Calculated properties

Calculations on trigonal RbFeGaF6 [P312, #149] with DFT-r2SCAN yield a ΔEf of -2.8 eV atom⁻¹. With DFT-r2SCAN, we obtain for tetragonal Cr2FeGaN [P4/mmm, #123] (+2.4% (001) biaxial strain, out-of-plane dimension fixed) a N(E) within ~0.2 eV of EF of 0.680 states/eV per atom, a near-EF spin polarization of 33.50 %, a maximum spin magnetic moment on a single atom of 2.743 μ_B, an orbital contribution to the magnetic moment of the most magnetic element of 0.073 μ_B, an E(ε) − E(0) of 22.87 meV atom⁻¹ and an average of the two in-plane principal stresses (tension taken as positive) of 5.271 GPa. With DFT-r2SCAN, we obtain for tetragonal Ta5Zn3 [I4/mcm, #140] a calculated density of 13.94 g/cm^3, a mean nearest-neighbour distance of 2.644 Å, a unit cell dimension a of 10.22 Å, a cell parameter along the c axis of 5.020 Å and a ⟨d⟩ from the Zn site to its 10 NNs of 2.747 Å. In experiments on unstrained TiAg (P4/mmm), the volume is 17.17 Å³/atom (diffraction). Calculations on B11 TiAg [P4/nmm] (+1.6% uniaxial strain along [110]) with DFT-PBEsol yield a volume per atom of 17 A^3/atom. With SOGGA, we obtain for CoFe3Ni4 [P4/mmm] a calculated E_gap of 0.0 eV. Calculations on monoclinic RhAg3Cu4 [P2/m, #10] (+2.4% (001) biaxial strain, out-of-plane dimension fixed) with DFT-PBEsol yield a calculated E_gap of 0.0 eV. With DFT-PBEsol, we obtain for orthorhombic Cr4Fe2AlGa [Pmmn, #59] (under biaxial strain of -2% in the (010) plane) a calculated E_gap of 0.0 eV. With r²SCAN+D3(BJ)-ATM, we obtain for C24H20Si [P-421c] a hole effective mass mh* harmonically averaged over directions of 2.738 m_0. Calculations on Cd3HgS3Se [Amm2] with DFT-HSE06 yield an electron band mass of 0.12 m_0. Calculations on cubic Co7In [Fm-3m, #225] with DFT-PBEsol yield a maximum spin magnetic moment on a single atom of 1.650 μ_B. Calculations on bcc tantalum with DFT (LDA) yield a N(E) within ~0.2 eV of EF of 1.308 states/eV per atom, an average electron speed at the Fermi level of 6.220 10⁵ m/s and a total energy with respect to the Pm-3n structure of -54.78 meV atom⁻¹. Calculations on tetragonal SrRhAg2F8 [I-4m2, #119] (at 4 gigapascals) with DFT-r2SCAN yield a net magnetization of 0.1 μ_B/atom. With DFT-PBEsol, we obtain for Hg4SSeTe2 [P1] a calculated E_gap of 0.0 eV. With M06-2X, we obtain for La3TaS7 [Cmcm] a calculated minimum direct band gap of 4.476 eV. Calculations on orthorhombic TaMn2AlB4 [Pmmm, #47] with DFT (LDA) yield a net magnetization of 0.2 μ_B/atom. Calculations on monoclinic TiV2NbO8 [P2/m, #10] with DFT-PBEsol yield a volume per atom of 10 A^3/atom.